Computed values

Q: What does PBEsol give for CoPd (R-3m, No. 166) (under 4.5 GPa pressure)?
A: The volume is 12 Å³ per atom.

Task: estimate the SevenNet-0 (machine-learned potential) result for Ti2YScO6 (P3m1) (at 3 GPa).
Answer: volume 11 Å³ per atom

Q: What does PET-OMat-S (machine-learned potential) give for SnGeO4 (Pmn21) (-0.8% biaxial strain in the (001) plane)?
A: The volume is 11 Å³ per atom.

Task: estimate the PBEsol result for ordered HgSe0.8Te0.2 (I-4m2, No. 119) (-1% uniaxial deformation along [001]).
Answer: volume 30 Å³ per atom

Q: What does GFN1-xTB (tight binding) give for ordered In0.2Ga0.2Al0.6As (R3m, No. 160) ((0001) in-plane biaxial strain of -0.75%)?
A: The volume is 23 Å³ per atom.

Q: What does PBEsol give for Ge2Bi2SeTe4 (Cm)?
A: The volume is 31 Å³ per atom.

In experiments on Pd (Fm-3m), the volume is 14.71 Å³/atom (diffraction).
Q: What does WC give for fcc Pd?
A: The volume is 15 Å³ per atom.

Q: What does LDA give for CSi7 (P3m1, No. 156) (under 3 GPa pressure)?
A: The volume is 17 Å³ per atom.